Computed values

compound & space group & case & theory & remark & result & measured \\
\hline
CuAsO & Pnma & - & DFT-LDA & - & cell volume per atom 14.0 Å3/atom & - \\
theta-CuGa₂ & No. 123 & +4.5% biaxial strain in the (001) plane, other dimensions held & DFT-LDA & - & lowest optical phonon frequency at Γ (imaginary shown as negative) 68.20 cm⁻¹ & - \\
GST124 & - & nanosheet & HSEsol & - & calculated lowest direct band-gap energy E_dir 0.768 eV & - \\
Ba2HfPbO6 & P4/mmm & +2.4% uniaxial strain along [001], other dimensions held & DFT (r2SCAN) & - & CBM effective mass 0.19 m0 & - \\
Mg₄SSeTe₂ & No. 1 & - & r2SCAN+D4 & - & CBM effective mass 0.27 m0 & - \\
EuCdGeSe4 & Ama2 & - & PBE+U & - & cell volume per atom 28.8 Å3/atom & - \\
Fe₃Pt₃PdNi₅ & No. 6 & +1% uniaxial strain along [100] & PET-OMat-S (machine-learned potential) & - & cell volume per atom 12.9 Å3/atom & - \\
strontium chromate & No. 141 & - & LAK & - & CBM effective mass 1.38 m0 & - \\
CrMoN₂ & No. 8 & - & DFT (PBE) & doubtful: the cells may differ in a second way, such as a distortion that only some of them made, so their differences needn't come from the stated change & average DOS within approximately ±0.4 eV of the Fermi level 0.534 states/eV per atom & - \\
AlB₇N₈ & No. 44 & - & PET-OMat-S (machine-learned potential) & doubtful: it includes the strain energy of another functional's geometry & E_f -1.02 eV per atom & - \\
VTaC₂ & No. 166 & - & DFT (PBE) & - & average DOS within approximately ±0.2 eV of the Fermi level 0.423 states/eV per atom; average band velocity magnitude at E_F 4.768 10⁵ m/s & - \\
InAl₃N₃As & No. 156 & - & DFT-LDA & - & calculated bandgap 0.00 eV & - \\
ordered Hf₀.₅Zr₀.₅O₂ & No. 166 & - & LAK & - & direction-averaged hole mass m_h (harmonic mean) 0.727 m0 & - \\
Ti₃Ni₄ & No. 148 & +3.38% shear strain between [11-20] and [1-100] & DFT-LDA & - & calculated bandgap 0.00 eV & - \\
MnFe & P4/mmm & +0.8% uniaxial strain along [001] & DFT (PBEsol) & doubtful & average strain perpendicular to the loading direction -0.268 % & - \\
21R-silicon carbide & - & +1% uniaxial strain along [0001] & MACE-MPA-0 (machine-learned potential) & - & cell volume per atom 10.6 Å3/atom & unstrained SiC (P3m1): volume = 10.34 Å³/atom (diffraction) \\
InGaAlN3 & P3m1 & -1.2% uniaxial strain along [0001] & DFT (PBEsol) & - & average strain perpendicular to the loading direction 0.277 % & - \\
MoSnO₄ & No. 65 & - & DFT (PBE) & - & density 6.326 g/cc; average nearest-neighbour interatomic distance 2.041 Å; unit-cell edge length a 6.757 Å; b 6.860 Å; lattice constant c 3.156 Å; mean Sn-site bond distance (CN = 6) 2.092 Å & - \\
NaHZnSiO₄ & No. 19 & +0.75% biaxial strain in the (100) plane & HSE06@PBE & - & calculated lowest direct band-gap energy E_dir 5.404 eV & - \\
LiRhSc2 & Fm-3m & - & DFT (PBEsol) & - & elastic constant C44 28.62 GPa; Poisson's ratio (Voigt–Reuss–Hill average) 0.340; aggregate compressional wave velocity V_P 5.309 km s⁻¹; polycrystalline transverse sound velocity 2.613 km s⁻¹; elastic Debye temperature θ_D 339.4 K & - \\
Cs₂Rb₄Co₂O₅ & No. 136 & - & PBE+U & - & E_f -1.38 eV per atom & - \\
IGZO & No. 160 & +3% uniaxial strain along [0001], other dimensions held & CHGNet 0.3.0 (machine-learned potential) & - & strain energy 6.746 meV/atom; stress along the uniaxial loading direction (positive for tension) 5.899 GPa & - \\
WO2Se & P4/mmm & - & DFT (PBE) & - & cell volume per atom 18.3 Å3/atom & - \\
fluorite-type cobalt disilicide & - & -1% biaxial strain in the (001) plane & GFN1-xTB (tight binding) & without LO-TO splitting & ω_max(Γ) 346 cm⁻¹ & - \\
Zr₃GeO₈ & No. 12 & - & DFT (PBE) & - & CBM effective mass 0.62 m0 & - \\
ordered AlAs₀.₂₅P₀.₇₅ & No. 215 & -0.75% biaxial strain in the (111) plane & PBE0 & - & calculated lowest direct band-gap energy E_dir 2.620 eV & - \\
B2 YZn & - & - & DFT (r2SCAN) & - & bulk modulus 66 GPa & bulk modulus = 62 GPa \\
Ni₃Ag & No. 225 & - & DFT (PBEsol) & - & total magnetic moment per atom 0.40 Bohr magnetons per atom & - \\
Ga₂B₂AsSb₃ & No. 6 & - & DFT (r2SCAN) & - & density 5.626 g/cc; average nearest-neighbour interatomic distance 2.348 Å; unit-cell edge length a 6.827 Å; b 3.952 Å; lattice constant c 6.962 Å; β (conventional cell) 109.1 deg & - \\
Tb₂Cr₆AsP₄ & No. 139 & - & DFT (PBE) & - & cell volume per atom 15.5 Å3/atom & - \\
Cd2SSe & P3m1 & P3m1 order with 50% unlike pairs & Stillinger-Weber (force field) & - & cell volume per atom 26.2 Å3/atom & - \\
hexagonal magnesium diboride & - & +4.5% uniaxial strain along [1-100] & DFT (r2SCAN) & - & density of states at the Fermi level 0.218 states/eV per atom; average band velocity magnitude at E_F 8.842 10⁵ m/s; strain energy 24.30 meV/atom; stress along the uniaxial loading direction (positive for tension) 17.92 GPa & - \\